{"formula": "Hf5ZrTiN7", "sg": "R3m", "case": "Bi substituting for Hf (site 5 of 5), 6.67% Bi", "xc": "PBE", "a-axis lattice constant [Å]": 3.226, "c [Å]": 54.96, "avg. dopant–NN distance (6 neighbors) [Å]": 2.457, "change in average atomic volume [%]": 2.420}
{"formula": "PtNiSi2", "sg": "Pmc21", "xc": "PET-OMat-S (machine-learned potential)", "enthalpy of formation [eV atom⁻¹]": -0.57}
{"formula": "beta-Ga2O3", "sg": "C2/m", "case": "(001) surface, 5.6 Å film", "xc": "SevenNet-l3i5 (machine-learned potential)", "surface energy γ [J m⁻²]": 0.67}
{"formula": "(111) C surface", "sg": "Fd-3m", "case": "slab thickness 14.4 Å, H-passivated", "xc": "PBE0@PBE", "calculated E_g [eV]": 3.93, "measured": "bulk C (diamond, Fd-3m): band gap 5.5 eV"}
{"formula": "WC", "sg": "R3m", "case": "neutral tungsten monovacancy (VW) (site 1 of 2), C-rich environment, 28 atoms per supercell", "xc": "PET-MAD-S 1.6 (machine-learned potential)", "remark": "doubtful: it includes the strain energy of another functional's geometry", "formation enthalpy [eV]": 2.92}
{"formula": "WTiO4", "sg": "Imm2", "case": "(100) surface, 8.0 Å film", "xc": "PET-OMat-S (machine-learned potential)", "surface energy γ [J m⁻²]": 0.50}
{"formula": "Cr3S4-type Co3Se4", "xc": "LDA", "DOS(E_F) [states/eV per atom]": 0.864, "DOS spin polarization near E_F [%]": -9.15, "maximum site-projected spin moment [μ_B]": 0.118}
{"formula": "(110) MoReS2Te2 surface", "sg": "Imm2", "case": "10.2 Å slab", "xc": "PBE", "E_vac − E_VBM [eV]": 4.62}
{"formula": "BN", "sg": "P-6m2", "case": "2D slab, 2L", "xc": "HSE06", "remark": "doubtful", "E_vac − E_VBM [eV]": 6.61}
{"formula": "Ni2AuAlSb2", "sg": "R3m", "xc": "MACE-MPA-0 (machine-learned potential)", "enthalpy of formation [eV atom⁻¹]": -0.24}
{"formula": "(100) PtPdGeSi surface", "sg": "Pmn21", "case": "5.4 Å slab", "xc": "PBEsol", "WF [eV]": 4.70}
{"formula": "TiBr3", "sg": "R-3", "case": "2D slab, number of layers: 1", "xc": "LDA", "WF [eV]": 5.29}
{"formula": "MgC2", "sg": "I4/mmm", "case": "substitutional boron impurity at the carbon site (BC), 1 in every 16 substituted", "xc": "mBJ", "net spin magnetization integrated over the cell [μ_B]": 1, "maximum site-projected spin moment [μ_B]": 0.477}
{"formula": "(010) LiBC5 surface", "sg": "Amm2", "case": "11.5 Å slab", "xc": "r2SCAN", "electron affinity [eV]": 5.00}
{"formula": "(100) Sn2SSe surface", "sg": "Pmn21", "case": "4.1 Å slab", "xc": "r2SCAN", "electron affinity [eV]": 3.93}
{"formula": "(110) SiO2 surface", "sg": "I-4", "case": "6.3 Å slab", "xc": "PBE0@PBE", "E_vac − E_VBM [eV]": 9.94, "measured": "SiO2 (amorphous): ionisation energy 9.4 eV"}
{"formula": "(001) β-tin Si surface", "sg": "I41/amd", "case": "7.9 Å slab", "xc": "BLYP", "remark": "doubtful: it includes the strain energy of another functional's geometry", "surface energy γ [J m⁻²]": 0.24, "measured": "Si (Fd-3m): surface energy 1.24 J/m²"}
{"formula": "PtSn4", "sg": "C2/c", "case": "neutral platinum monovacancy (VPt), Sn-rich environment, 30 atoms per supercell", "xc": "PBE", "remark": "doubtful: it includes the strain energy of another functional's geometry", "formation enthalpy [eV]": 0.88}
{"formula": "Ba2LaNbO6", "sg": "C2/m", "case": "(010) surface, 6.1 Å film", "xc": "PW91", "calculated minimum vertical band gap [eV]": 2.285}
{"formula": "RuNi3", "sg": "Pmmn", "xc": "SevenNet-l3i5 (machine-learned potential)", "enthalpy of formation [eV atom⁻¹]": 0.06}
{"formula": "MoP", "sg": "P3m1", "xc": "AM05", "D(E) averaged from about 0.4 eV below to about 0.4 eV above E_F [states/eV per atom]": 0.417}
{"formula": "ilmenite-type ZnGeO3", "sg": "R-3", "case": "neutral zinc monovacancy (VZn), 40-atom host supercell, chemical potentials taken from the elemental phases", "xc": "r2SCAN", "formation enthalpy [eV]": 6.71}
{"formula": "PbSi5C6", "sg": "P3m1", "case": "substitutional boron impurity at the silicon site (BSi) (site 3 of 5), 1 in every 15 substituted", "xc": "revPBE", "remark": "doubtful", "net spin magnetization integrated over the cell [μ_B]": 0.174, "maximum site-projected spin moment [μ_B]": 0.017}
{"formula": "hexagonal TiB2", "case": "neutral interstitial hydrogen atom (H_i), 24-atom simulation cell", "xc": "rSCAN", "D(E) averaged from about 0.4 eV below to about 0.4 eV above E_F [states/eV per atom]": 0.163}